{"formula": "CdPb3S4", "sg": "R3m, No. 160", "case": "at 0.5 GPa", "xc": "r²SCAN", "lattice parameter a [angstrom]": 4.134, "cell length c [angstrom]": 51.30, "ρ_calc [g/cm³]": 5.659, "average distance from each atom to its closest neighbor [angstrom]": 2.681, "mean bond length between the Pb site and its 4 nearest neighbours [angstrom]": 2.863}
{"formula": "Pb3S2BrCl", "sg": "Cm", "xc": "LDA", "average volume per atom [Å³/atom]": 28.9}
{"formula": "Sc2SeSi", "sg": "C2/m, No. 12", "xc": "PBEsol", "density of electronic states g(E) within roughly 0.4 eV on either side of the Fermi level [states/eV per atom]": 0.311, "highest zone-center phonon frequency of the computed cell [cm⁻¹]": 357.3}
{"formula": "Hg5S2SeTe2", "sg": "R3m, No. 160", "xc": "Stillinger-Weber (force field)", "G_Hill [GPa]": 16.37, "Young's modulus E in the Hill approximation [GPa]": 44.34, "elastic modulus C11 [GPa]": 69.97, "elastic modulus C12 [GPa]": 40.00, "elastic modulus C13 [GPa]": 38.49, "elastic modulus C33 [GPa]": 82.42}
{"formula": "Ir4PdPt3", "sg": "I4/mmm", "xc": "r²SCAN", "ρ_calc [g/cm³]": 20.67, "average distance from each atom to its closest neighbor [angstrom]": 2.742, "lattice parameter a [angstrom]": 5.516, "cell length c [angstrom]": 7.711, "mean bond length between the Ir site and its 12 nearest neighbours [angstrom]": 2.748}
{"formula": "Ag4CsKRb2Te4", "sg": "C2/m, No. 12", "xc": "rSCAN", "computed energy band gap [eV]": 0.83}
{"formula": "TiMnRhGe", "sg": "F-43m", "case": "+1.6% biaxial strain in the (001) plane", "xc": "LDA", "strain energy per atom [meV/atom]": 8.380, "average in-plane normal stress (+ tensile, − compressive) [GPa]": 6.545}
{"formula": "YCrF6", "sg": "R-3", "case": "-1.5% biaxial strain in the (0001) plane", "xc": "PBEsol", "maximum local spin moment [μ_B]": 2.491, "strain energy per atom [meV/atom]": 0.012, "average in-plane normal stress (+ tensile, − compressive) [GPa]": -0.090}
{"formula": "Nb5Ru3", "sg": "P4/mmm, No. 123", "xc": "MACE-MPA-0 (machine-learned potential)", "lowest optical phonon frequency at Γ (imaginary shown as negative) [cm⁻¹]": 54.72}
{"formula": "Cd8SSe7", "sg": "P3m1, No. 156", "xc": "PET-OMAD-S (machine-learned potential)", "ΔE_f [eV atom⁻¹]": -0.57}
{"formula": "TiPd2Sn", "sg": "P4/mmm", "xc": "r²SCAN+D3(BJ)-ATM", "ΔE_f [eV atom⁻¹]": -0.55}
{"formula": "Cu2HgS2Se2Sn", "sg": "C2, No. 5", "xc": "HISS", "computed energy band gap [eV]": 1.12}
{"formula": "Ag2Au2In3Sn5", "sg": "Fmm2, No. 42", "xc": "PET-MAD-S 1.6 (machine-learned potential)", "G_Hill [GPa]": 8.86, "Young's modulus E in the Hill approximation [GPa]": 25.34, "highest zone-center phonon frequency of the computed cell [cm⁻¹]": 142.2, "formation energy referenced to the P4/mmm phases of AuAgIn4 and AuAgSn4 [meV/atom]": -6.658, "ν_VRH": 0.430, "polycrystalline longitudinal sound velocity [km s⁻¹]": 2.902}
{"formula": "AuMg4", "sg": "I4/mmm", "xc": "HSE06", "remark": "doubtful: it relaxed to a cell whose proportions differ from the given one's by over 8%", "density of electronic states g(E) within roughly 0.2 eV on either side of the Fermi level [states/eV per atom]": 0.289}
{"formula": "F2LaS2Sb", "sg": "Pmn21, No. 31", "case": "+2.25% biaxial strain in the (001) plane, other dimensions held", "xc": "PET-OMAD-S (machine-learned potential)", "strain energy per atom [meV/atom]": 8.430, "average in-plane normal stress (+ tensile, − compressive) [GPa]": 2.759}
{"formula": "O6PbV2", "sg": "C2/m, No. 12", "xc": "evGW0@r²SCAN", "computed energy band gap [eV]": 4.24, "experiment": "O6PbV2 (Pnma): band gap = 2.6 eV"}
{"formula": "Cu2HgS2Se2Si", "sg": "Fmm2, No. 42", "xc": "r²SCAN", "remark": "without LO-TO splitting", "ω_max(Γ) [cm⁻¹]": 465}
{"formula": "Zr3In2Si", "sg": "P4/mmm", "xc": "PET-OMat-S (machine-learned potential)", "elastic modulus C11 [GPa]": 155.0, "elastic modulus C12 [GPa]": 60.81, "elastic modulus C13 [GPa]": 67.71, "elastic modulus C33 [GPa]": 162.4, "elastic modulus C44 [GPa]": 55.90}
{"formula": "Cu3AsS4", "sg": "Pmn21", "case": "+0.5% biaxial strain in the (100) plane", "xc": "MACE-MPA-0 (machine-learned potential)", "strain energy per atom [meV/atom]": 0.324, "average in-plane normal stress (+ tensile, − compressive) [GPa]": 0.561}
{"formula": "MgHgS2", "sg": "Pmn21", "case": "on the lattice of MgHgSe2", "xc": "HISS", "lowest optical phonon frequency at Γ (imaginary shown as negative) [cm⁻¹]": 29.66}
{"formula": "In2MoTi3", "sg": "P4/mmm, No. 123", "xc": "r²SCAN+SOC", "density of electronic states g(E) within roughly 0.2 eV on either side of the Fermi level [states/eV per atom]": 0.571}
{"formula": "VNbCSn", "sg": "P-6m2", "xc": "r²SCAN", "phonon-limited basal-plane resistivity at 300 K [uOhm cm]": 18.86, "phonon resistivity ρ_ph parallel to c at T = 300 K [uOhm cm]": 50.23, "EPC constant λ": 0.479, "conduction-electron mean free path at 300 K [nm]": 4.941}
{"formula": "CHfN3Ta3", "sg": "Pm-3m, No. 221", "xc": "r²SCAN", "bulk modulus K [GPa]": 333}
{"formula": "TiNbSi2As2", "sg": "P4mm", "xc": "HISS", "remark": "without LO-TO splitting", "ω_max(Γ) [cm⁻¹]": 435}